Simulation summary

Task: estimate the PBE result for a (110)-oriented surface of LiPS3 (C2/m) (5.6 Å film).
Answer: CBM depth below vacuum 4.3 eV

Q: What does PBEsol give for a (100)-oriented surface of MoGeSi (Pnma) (12.4 Å film)?
A: The DOS near E_F (about ±0.2 eV) is 0.431 states/eV per atom.

Q: What does LDA give for Pt2CdSn (P-6m2)?
A: The DOS near E_F (about ±0.2 eV) is 0.343 states/eV per atom, the average Fermi velocity is 8.316 10⁵ m/s, the Hill-averaged shear modulus G_H is 24.12 GPa, the aggregate Young's modulus Y (VRH) is 68.56 GPa, the single-crystal elastic constant C11 is 149.0 GPa and the single-crystal elastic constant C12 is 142.7 GPa.

Task: estimate the PBE result for Ti3IrSi4 (Pm) (remark: doubtful: it includes the strain energy of another functional's geometry).
Answer: formation enthalpy -0.6 eV atom⁻¹

As measured, PbC2O4 (P-1) has a formation enthalpy of -851.4 kJ/mol (298 K).
Q: What does LDA give for PbC2O4 (P-1)?
A: The formation enthalpy is -1.4 eV atom⁻¹.

Task: estimate the PBE result for ordered In0.2Ga0.4Al0.4As (Cm).
Answer: computed E_g^dir 0.474 eV

Task: estimate the PET-MAD-S 1.6+D3(BJ) (machine-learned potential) result for a (11-20)-oriented surface of RbAsF6 (R-3) (3.9 Å film).
Answer: specific surface energy 0.2 J m⁻²

Q: What does PBE give for P substituting for Te (site 3 of 4) in Cd5SeTe4 (Cm) (1 in 12)?
A: The lattice parameter a is 15.23 Å, the cell parameter along the b axis is 4.577 Å, the cell length c is 11.22 Å, the average distance from the dopant site to its 4 nearest neighbors is 2.530 Å and the relative change in volume per atom is -2.341 %.

Task: estimate the LDA result for TiMoN2 (P-6).
Answer: DOS near E_F (about ±0.4 eV) 0.305 states/eV per atom

Task: estimate the PBEsol result for a (11-20)-oriented surface of Pb2SnCd2S5 (R3m) (8.0 Å film).
Answer: specific surface energy 0.3 J m⁻²

Q: What does SevenNet-l3i5 (machine-learned potential) give for ordered NbAs0.25P0.75 (C2)?
A: The formation enthalpy is -0.9 eV atom⁻¹.

Q: What does PBE give for a neutral W-on-Ta antisite in TaWN2 (Imm2) (32-atom cell)?
A: The DOS near E_F (about ±0.4 eV) is 0.401 states/eV per atom.

Q: What does MACE-MPA-0 (machine-learned potential) give for a neutral Co vacancy in Co2NiAl3 (P-3m1) (36-atom cell, from the pure elements)?
A: The energy of formation is 0.9 eV.

Q: What does revPBE give for ScInAl2O6 (R3)?
A: The V/N is 11 Å³/atom.

Task: estimate the r2SCAN result for Bi_Te (next to 3 Cd and 1 Mg) in ordered Mg0.5Cd0.5Te (P3m1) (1 in 18).
Answer: lattice parameter a 4.594 Å, cell length c 7.578 Å, average distance from the dopant site to its 4 nearest neighbors 2.868 Å and relative change in volume per atom 0.369 %

Q: What does HSE06 give for a (10-10)-oriented surface of 4H-SiC (10.7 Å film, hydrogen-capped)?
A: The CBM depth below vacuum is 2.0 eV.

As measured, BN (hexagonal (h-BN), P63/mmc) has a smallest direct gap of 6.45 eV (film, doped, 300 K, photocurrent excitation spectroscopy).
Task: estimate the HSE06@PBE result for the (110) surface of BN (F-43m) (3.8 Å film).
Answer: computed E_g^dir 2.153 eV

Task: estimate the PBEsol result for S_As^{0} in trechmannite (AgAsS2) (24-atom cell, from the pure elements).
Answer: energy of formation 1.3 eV

Experimentally, ZnAl2Se4 (I-4) has a bulk modulus of 43.7 GPa (defect chalcopyrite, second-order Birch-Murnaghan fit, high-pressure X-ray diffraction).
Q: What does PET-OMat-S+D3(BJ) (machine-learned potential) give for defect chalcopyrite ZnAl2Se4?
A: The bulk modulus K is 44 GPa.

Task: estimate the MACE-MPA-0 (machine-learned potential) result for V_Be^{0} (site 5 of 5) in Be5ZnO6 (Cm) (36-atom cell, from the pure elements).
Answer: energy of formation 7.1 eV

In the lab, undoped ScN (Fm-3m) shows a band gap of 0.9 eV.
Task: estimate the HSEsol result for V_Sc^{0} in rock-salt ScN (32-atom cell) (remark: doubtful: the moment doesn't fit the electron count, so bands are partly filled on this k-mesh).
Answer: computed width of the largest electronic gap close to E_F 1.105 eV, computed energy of the lowest unoccupied state relative to the highest occupied state 0.000 eV, total magnetic moment per cell 0.750 Bohr magnetons and largest atomic spin magnetic moment 0.073 Bohr magnetons

Q: What does r2SCAN give for K2H4PN (Pm) (remark: doubtful: the cell and its end members may not have kept one structure)?
A: The energy relative to the composition-weighted average of KH2N and KH2P in their P21/m forms is 16.50 meV per atom.

Task: estimate the SevenNet-l3i5 (machine-learned potential) result for a (010)-oriented surface of orthorhombic PdGe (7.1 Å film).
Answer: specific surface energy 0.8 J m⁻²

Task: estimate the PBEsol result for the (11-20) surface of InGaAl2Sb4 (R3m) (4.4 Å film).
Answer: average distance from each atom to its closest neighbor 2.644 Å, z_max − z_min of the slab's atomic positions 3.105 Å and shortest interatomic distance 2.603 Å

Q: What does PBE give for TiTaSi4 (P2/c)?
A: The V/N is 14 Å³/atom.

Q: What does HSEsol give for La2FeAlO6 (R-3) (remark: not the ground state)?
A: The computed band-gap energy is 3.6 eV.

Task: estimate the PBEsol result for Y2InCu3O6 (C2/m) (remark: doubtful).
Answer: hole effective mass m_h* harmonically averaged over directions 2.611 mₑ

Task: estimate the PBEsol result for a (110)-oriented surface of ordered Zr0.5Ti0.5Si2 (F222) (4.2 Å film).
Answer: E_vac − E_F 3.6 eV

Q: What does PET-OMAD-S+D3(BJ) (machine-learned potential) give for V_Mo^{0} (next to 6 Te) in MoSeTe (P-6m2) (24-atom cell, from the pure elements)?
A: The energy of formation is 2.5 eV.

Q: What does PBE+D3(BJ) give for ordered NbMoS1.5SeTe1.5 (Pm)?
A: The DOS near E_F (about ±0.4 eV) is 0.434 states/eV per atom and the energy relative to the composition-weighted average of Mo4S3Se2Te3 and Nb4S3Se2Te3 in their Pm forms is -13.81 meV per atom.

Task: estimate the PBE+D3(BJ) result for CdSiBi2 (I-42d) (remark: doubtful: it includes the strain energy of another functional's geometry).
Answer: formation enthalpy 0.3 eV atom⁻¹

Q: What does PBEsol give for a (11-20)-oriented surface of AuAg3 (R-3m) (5.7 Å film)?
A: The average distance from each atom to its closest neighbor is 2.760 Å, the z_max − z_min of the slab's atomic positions is 4.153 Å and the shortest interatomic distance is 2.726 Å.